DFT results

PBE run on TiSiO4 (I-4) finished: minimum optical phonon frequency ω_min at the Γ point (imaginary modes negative) = 19.31 cm⁻¹
PBE run on ScBi2AlO6 (R3) finished: elastic stiffness coefficient c33 = 155.3 GPa, elastic stiffness coefficient c44 = 48.63 GPa, ν_H = 0.335, longitudinal sound velocity v_l (polycrystalline) = 5.369 km s⁻¹, aggregate shear-wave velocity V_S = 2.675 km s⁻¹, θ_D from the mean sound velocity = 375.9 K
PBEsol run on ScHf2Zr (Pmm2), on the lattice of LuHf2Zr finished: mean nearest-neighbor separation = 3.139 Å, average distance from the Sc site to its 12 nearest neighbors = 3.188 Å
PBE run on B2 cesium bromide (remark: without LO-TO splitting) finished: highest Γ-point phonon frequency = 55 cm⁻¹; vs lab value: highest zone-centre phonon 76.39 cm⁻¹ (measured phonon dispersion)
PBEsol run on ZnSiTe3, atomically thin sheet finished: lattice constant a = 3.834 Å, mean nearest-neighbor separation = 2.688 Å, separation of the outermost nuclei along the surface normal = 6.624 Å
PBE run on ordered W0.75Mo0.25Te2 (Pmm2), +3% biaxial strain in the (010) plane finished: electron effective mass m* = 0.58 m_0
r²SCAN run on hafnium silicate (HfSiO4) (P-421m), at 10 GPa finished: electron effective mass m* = 1.62 m_0
r²SCAN run on Li5F3Cl2 (R-3m), at 3 GPa finished: relative change in volume ΔV/V_0 = -4.819 %